DFT results

| crystal | space group | case | measured | functional | V/N [Å³ per atom] |
|---|---|---|---|---|---|
| MnPtNi2 | P2/m | - | - | PBE | 12.9 |
| Br3Cl3K2Mo | R3m | -1.5% [0001] uniaxial strain | - | PBE | 30.4 |
| 4H-CSi | - | initially P63mc, polymorph 1 | CSi (R3m): volume 10.36 Å³/atom (diffraction) | non-SCC DFTB (tight binding) | 10.5 |
| Fe5CdO8 | F-43m | at 3 GPa | - | PET-OMat-S (machine-learned potential) | 11.7 |
| N2SiZn | P3m1 | pressure: 9 GPa | - | MACE-MPA-0 (machine-learned potential) | 10.3 |
| rutile-type O2W | - | - | O2W (P21/c): volume 11.09 Å³/atom (diffraction) | r2SCAN | 11.1 |
| Al6MoO12 | R-3 | - | - | PBEsol | 9.1 |
| RbCuTe | P4/nmm | +1% biaxial strain in the (001) plane | - | PBE | 30.6 |